{"compound": "trigonal Bi2Ge2Te5", "method": "HSE06 hybrid DFT", "calculated smallest direct band-gap energy E_g,dir [eV]": 0.91, "calculated band-gap energy (incl. SOC) [eV]": 0.00}
{"compound": "As15AtCuGa15", "space_group": "No. 8", "method": "r²SCANh", "calculated smallest direct band-gap energy E_g,dir [eV]": 0.88, "density [g/cm³]": 5.47, "energy above the lowest-energy combination of other phases [meV per atom]": 79}
{"compound": "MoO12Rb2Ta2Te", "space_group": "No. 5", "method": "HSE06 hybrid DFT", "calculated smallest direct band-gap energy E_g,dir [eV]": 4.24, "density [g/cm³]": 5.73, "energy above the lowest-energy combination of other phases [meV per atom]": 12}
{"compound": "GeHfNa2O5", "space_group": "No. 36", "method": "HSE06 hybrid DFT", "calculated smallest direct band-gap energy E_g,dir [eV]": 5.14}
{"compound": "STe", "space_group": "No. 152", "method": "HSE06 hybrid DFT", "calculated smallest direct band-gap energy E_g,dir [eV]": 1.46}
{"compound": "FeTa2O6", "space_group": "P42/mnm", "method": "HSE06 hybrid DFT", "calculated smallest direct band-gap energy E_g,dir [eV]": 2.52, "calculated band-gap energy (incl. SOC) [eV]": 2.45}
{"compound": "BiO3Rh", "space_group": "No. 148", "method": "HSE06+D3", "calculated smallest direct band-gap energy E_g,dir [eV]": 2.45, "calculated band-gap energy (incl. SOC) [eV]": 2.14, "density [g/cm³]": 8.54, "energy above the lowest-energy combination of other phases [meV per atom]": 101, "observed": "BiO3Rh (Pnma): band gap = 1.3 eV (powder, diffuse reflectance)"}
{"compound": "GaGe2Mg2P5", "space_group": "No. 20", "method": "HSE06 hybrid DFT", "calculated smallest direct band-gap energy E_g,dir [eV]": 2.21, "calculated band-gap energy (incl. SOC) [eV]": 2.07}
{"compound": "RbTaNb2O8", "space_group": "P2/c", "method": "HSE06 hybrid DFT", "calculated smallest direct band-gap energy E_g,dir [eV]": 5.11}
{"compound": "Se2Sn", "space_group": "No. 227", "method": "HSE06 hybrid DFT", "calculated smallest direct band-gap energy E_g,dir [eV]": 1.18, "calculated band-gap energy (incl. SOC) [eV]": 0.94, "observed": "Se2Sn (CdI2 type, P-3m1): band gap = 1.03 eV (single crystal, 77 K, indirect, forbidden transitions, phonon energy ignored, optical absorption edge); Se2Sn (P-3m1): smallest direct gap = 1.62 eV (optical measurement)"}
{"compound": "Ba2InAs2F", "space_group": "I-42d", "method": "HSE06 hybrid DFT", "calculated smallest direct band-gap energy E_g,dir [eV]": 1.66, "calculated band-gap energy (incl. SOC) [eV]": 1.43}
{"compound": "F24In3Li2NaRh4", "space_group": "No. 148", "method": "HSE06 hybrid DFT", "calculated smallest direct band-gap energy E_g,dir [eV]": 3.82}
{"compound": "CuO6V2", "space_group": "No. 14", "method": "HSE06 hybrid DFT", "calculated smallest direct band-gap energy E_g,dir [eV]": 3.78, "density [g/cm³]": 3.73, "energy above the lowest-energy combination of other phases [meV per atom]": 11}
{"compound": "CaFeO24P6Sb2V", "space_group": "No. 146", "method": "r²SCAN+U", "calculated smallest direct band-gap energy E_g,dir [eV]": 1.41}
{"compound": "AsSe3Tl3", "space_group": "No. 160", "method": "HSE06 hybrid DFT", "calculated smallest direct band-gap energy E_g,dir [eV]": 1.02, "observed": "band gap = 1.3 eV"}
{"compound": "Hg3ZnF4", "space_group": "R-3", "method": "HSE06 hybrid DFT", "calculated smallest direct band-gap energy E_g,dir [eV]": 2.36}